Computed values

Task: estimate the PBE+D3 result for orthorhombic caesium tetrachlorocuprate (Cs2CuCl4) (Pnma, no. 62).
Answer: Cu spin magnetic moment m_s 0.50 Bohr magnetons

When Sr2CuO2Cl2 (I4/mmm) is measured, the ordered moment is 0.34 μB (for Cu, neutron diffraction).
Q: What does r2SCAN+D4 give for Sr2CuO2Cl2 (I4/mmm)?
A: The Cu spin magnetic moment m_s is 0.50 Bohr magnetons.

Q: What does HSEsol give for Tl-2212 (TBCCO-2212)?
A: The Cu spin magnetic moment m_s is 0.63 Bohr magnetons.

Experimentally, KCuF3 (I4/mcm) has an ordered moment of 0.48 μB (polytype a, for Cu).
Q: What does HSE06+D3 give for perovskite potassium trifluorocuprate(II) (I4/mcm, no. 140)?
A: The Cu spin magnetic moment m_s is 0.81 Bohr magnetons.

Task: estimate the vdW-DF-cx result for CuCd(SeO3)2 (P21/c).
Answer: Cu spin magnetic moment m_s 0.59 Bohr magnetons

Task: estimate the r2SCAN+D3 result for orthorhombic rubidium tetrachlorocuprate(II) (Rb2CuCl4) (Cmce, no. 64).
Answer: Cu spin magnetic moment m_s 0.58 Bohr magnetons

Experimentally, Cu4O3 (I41/amd) has an ordered moment of 0.46 μB (single crystal, for Cu, single-crystal neutron diffraction).
Q: What does DFT (r2SCAN) give for tetragonal Cu4O3 (I41/amd, no. 141)?
A: The Cu spin magnetic moment m_s is 0.57 Bohr magnetons.

Task: estimate the r2SCAN+D4 result for Ba2YCu3O7 (Pmmm).
Answer: Cu spin magnetic moment m_s 0.40 Bohr magnetons

Task: estimate the r2SCAN+U+rVV10 result for francisite (BiCu3O8Se2Cl).
Answer: Cu spin magnetic moment m_s 0.71 Bohr magnetons

Task: estimate the SCAN result for monoclinic CuHgSe2O6 (P21/c, no. 14).
Answer: Cu spin magnetic moment m_s 0.70 Bohr magnetons

Q: What does DFT (PBEsol) give for copper(II) aluminate spinel?
A: The Cu spin magnetic moment m_s is 0.62 Bohr magnetons.

Task: estimate the RPBE result for orthorhombic CuSm2BaO5 (Pnma, no. 62) (remark: 4f moments left out).
Answer: Cu spin magnetic moment m_s 0.54 Bohr magnetons

Q: What does r2SCAN+D4 give for tetragonal CuSr2O2Br2 (I4/mmm, no. 139)?
A: The Cu spin magnetic moment m_s is 0.50 Bohr magnetons.

Task: estimate the B3LYP result for green phase CuHo2BaO5 (remark: 4f moments left out).
Answer: Cu spin magnetic moment m_s 0.67 Bohr magnetons

Task: estimate the r2SCAN+rVV10 result for green phase CuDy2BaO5 (remark: 4f moments left out).
Answer: Cu spin magnetic moment m_s 0.63 Bohr magnetons

As measured, Ca2CuO3 (Immm) has an ordered moment of 0.09 μB (quasi one-dimensional corner-sharing Cu-O chain structure, single crystal, for Cu, zero-field muon spin relaxation).
Q: What does DFT (PBEsol) give for orthorhombic dicalcium cuprate (Ca2CuO3) (Immm, no. 71)?
A: The Cu spin magnetic moment m_s is 0.21 Bohr magnetons.